| compound | symmetry | system | functional | result | experiment |
|---|---|---|---|---|---|
| Sc3GaAl2N6 | Cm | +0.8% uniaxial strain along [001] | r2SCAN meta-GGA | lattice constant a 11.39 angstrom; cell length b 3.346 angstrom; cell parameter along the c axis 7.759 angstrom; density 3.872 g/cm3; mean NN distance 1.965 angstrom; minimum first-shell distance around Sc 2.033 angstrom | - |
| In4SiO8 | C2/m | at 4 GPa | r2SCAN meta-GGA | lattice constant a 12.79 angstrom; cell length b 3.143 angstrom; cell parameter along the c axis 9.985 angstrom; density 6.361 g/cm3; mean NN distance 1.954 angstrom; minimum first-shell distance around Si 1.696 angstrom | - |
| ZnCdTe2 | P-4m2 | +3% uniaxial strain along [110] | r2SCAN meta-GGA | lattice constant a 4.506 angstrom; cell parameter along the c axis 12.63 angstrom; density 5.613 g/cm3; mean NN distance 2.733 angstrom; minimum first-shell distance around Cd 2.822 angstrom; distance from cadmium to the furthest atom in its first coordination sphere 2.827 angstrom | - |
| TiV3In2C2 | P3m1 | - | r2SCAN meta-GGA | lattice constant a 3.026 angstrom; cell parameter along the c axis 13.74 angstrom; density 6.926 g/cm3; mean NN distance 2.264 angstrom | - |
| TaS2 | P42/mnm | - | r2SCAN+D3(BJ) | lattice constant a 5.976 angstrom; cell parameter along the c axis 3.343 angstrom; density 6.816 g/cm3; mean NN distance 2.411 angstrom; smallest separation between any tantalum atom and another atom 2.411 angstrom | TaS2 (hexagonal): density 6.86 g/cm³ (298 K) |
| C18H10Cl2 | P-1 | at 2 GPa | r2SCAN+D3(BJ) | lattice constant a 3.558 angstrom; cell length b 8.305 angstrom; cell parameter along the c axis 19.03 angstrom; density 1.778 g/cm3; mean NN distance 1.206 angstrom; minimum first-shell distance around H 1.079 angstrom | C18H10Cl2 (P-1): a = 3.861, b = 8.664, c = 19.686 Å (single crystal, 293 K, single-crystal X-ray diffraction, on the paper's own axes) |
| WMo3S2Se6 | P-6m2 | - | r2SCAN+D3(BJ) | lattice constant a 3.267 angstrom; cell parameter along the c axis 25.69 angstrom; density 7.059 g/cm3; mean NN distance 2.487 angstrom | - |
| Cs3RbS2 | P-4m2 | - | HSE06 hybrid DFT | lattice constant a 5.713 angstrom; cell parameter along the c axis 8.079 angstrom; density 3.452 g/cm3; mean NN distance 3.490 angstrom | - |